Calculated properties

PBEsol gives Bi2FeAlO6 (Fm-3m) a degree of spin polarisation around EF of -96.57 %.
In experiments on SrRuO3 (Pnma) at ambient pressure, the ordered moment is 1.4 μB (for Ru, neutron powder diffraction). LAK gives cubic perovskite SRO (pressurized to 7.5 GPa) a degree of spin polarisation around EF of -69.92 % and a highest spin moment of any atom of 1.467 Bohr magnetons.
vdW-DF-cx predicts that HfTaTi2O8 (Pmmm) has a degree of spin polarisation around EF of 19.09 % and a highest spin moment of any atom of 0.291 Bohr magnetons.
PBE predicts that Li4MnCo3O8 (lithium manganese cobalt oxide) (R-3m) (-2% isotropic strain within the (0001) plane) (remark: doubtful: the average over energy may be far from the value at the Fermi level itself, and can even change the other way) has a degree of spin polarisation around EF of -74.64 %.
As measured, Fe3Si (Fm-3m) has an ordered moment of 1.2 μB (for Fe). PBE predicts that Fe3Si (Pm-3n) has a degree of spin polarisation around EF of -11.08 % and a highest spin moment of any atom of 2.184 Bohr magnetons.
PBE predicts that α-iron (+2% biaxial strain parallel to (001), zero out-of-plane strain) (remark: doubtful) has a degree of spin polarisation around EF of 39.31 % and an energy difference ΔE with respect to the unstrained lattice of 10.49 meV atom⁻¹.
PBEsol gives intermetallic ZrTiCu2 (P4mm) (+0.5% isotropic strain within the (001) plane) a degree of spin polarisation around EF of -0.31 %, a highest spin moment of any atom of 0.708 Bohr magnetons, an energy difference ΔE with respect to the unstrained lattice of 0.074 meV atom⁻¹ and a mean in-plane stress σ∥ (positive = tensile) of 0.262 GPa.
PBEsol predicts that Sr2RuBiO6 (strontium ruthenium bismuth oxide) (P4/mmm) (in the Sr2RuNbO6 lattice) (remark: doubtful) has a degree of spin polarisation around EF of -20.83 %.
PBEsol gives CaTiAsCl (Pmm2) a degree of spin polarisation around EF of 70.69 %.
PBE gives intermetallic Mn3Co6Ga2Sn (P-3m1) (remark: doubtful: the average over energy may be far from the value at the Fermi level itself, and can even change the other way) a degree of spin polarisation around EF of 11.52 %.
TPSS predicts that MnBN2 (P-3m1) (pressurized to 8 GPa) (remark: doubtful) has a degree of spin polarisation around EF of -35.27 % and a highest spin moment of any atom of 0.745 Bohr magnetons.
PBE+D3(BJ) predicts that WMo2ReSe8 (P-6m2) (+2% biaxial strain in the (0001) plane, other dimensions held) has a degree of spin polarisation around EF of 19.53 %, a highest spin moment of any atom of 0.429 Bohr magnetons, an energy difference ΔE with respect to the unstrained lattice of 6.900 meV atom⁻¹ and a mean in-plane stress σ∥ (positive = tensile) of 3.107 GPa.
PBEsol gives intermetallic Fe4Co (Fmmm) (uniaxial [100] strain of -1.5%) a degree of spin polarisation around EF of 8.38 %, a highest spin moment of any atom of 2.366 Bohr magnetons, an energy difference ΔE with respect to the unstrained lattice of 1.589 meV atom⁻¹ and a tension-positive uniaxial stress of -2.750 GPa.
PBEsol predicts that NiHgF3 (nickel mercury fluoride) (Pm-3m) (ferromagnetic) has a degree of spin polarisation around EF of -29.16 % and a highest spin moment of any atom of 1.675 Bohr magnetons.
RPBE gives Sr2ZrRuO6 (strontium zirconium ruthenium oxide) (P4/mmm) a degree of spin polarisation around EF of -62.11 %.
PBE gives intermetallic Co2CuIn (P3m1) (in the Co2CuAl lattice) (remark: doubtful) a degree of spin polarisation around EF of -56.14 %.